Computed values

- Co₃NiCu₂ (P6̄m2, No. 187), (112̄0) facet, d_slab = 4.9 Å: EAM (force field) surface energy 2.0 J m⁻²
- Fe₂Co₃Pd₃ (P4̄m2, No. 115), substitutional ruthenium impurity at the cobalt site (Ru_Co) (next to 2 Co, 4 Fe and 6 Pd), sublattice concentration 1/12: r²SCAN near-Fermi-level density of states (DOS, window half-width ≈ 0.4 eV) 0.650 states/eV per atom, DOS spin polarization near E_F -54.23 %, net spin magnetic moment per cell 50.72 μ_B, maximum spin magnetic moment on a single atom 3.359 μ_B
- BaSF (C2/m), (100) surface, 8.8 Å film: HSE12s theoretical band gap 2.8 eV [lab value: bulk BaSF (C2/m): band gap 2.7 eV (optical reflectance)]
- LaPt₂Ag₃ (P6/mmm, No. 191): TM near-Fermi-level density of states (DOS, window half-width ≈ 0.4 eV) 0.354 states/eV per atom
- PtAuAgZn (P4mm, No. 99), substitutional iron impurity at the platinum site (Fe_Pt), sublattice concentration 1/8: PBEsol substitution energy E_sub 1.3 eV
- YScN2 (P-3m1), P substituting for N (next to 6 Y), 1 in 24: r²SCAN+D3(BJ)-ATM substitution energy E_sub 3.4 eV
- Cu₃Al₂ (R3̄m, No. 166): r²SCAN a-axis length 2.705 Å, length of lattice vector c 30.99 Å, density ρ 6.205 g/cm^3, average nearest-neighbor distance ⟨d_NN⟩ 2.535 Å, minimum atomic pair distance r_min 2.526 Å [lab value: Cu3Al2 (δ): density 6.25 g/cm³]
- In6TeS2Se3 (Cm): HISS theoretical minimum direct band gap 1.590 eV, directional harmonic mean hole mass ⟨1/m_h*⟩⁻¹ 0.315 m0
- Mg₄Ru₂IrAu (C2/m, No. 12): PBEsol theoretical band gap 0.0 eV
- chalcopyrite CuInSe₂, substitutional platinum impurity at the copper site (Pt_Cu), sublattice concentration 1/8: HSE06 (remark: doubtful: it includes the strain energy of another functional's geometry) substitution energy E_sub 1.9 eV
- Ru₂Ir₂Co (R3m, No. 160), (112̄0) facet, d_slab = 5.3 Å: MACE-MPA-0 (machine-learned potential) surface energy 2.7 J m⁻²
- CoAsTe (P2₁3, No. 198): PBEsol theoretical band gap 0.3 eV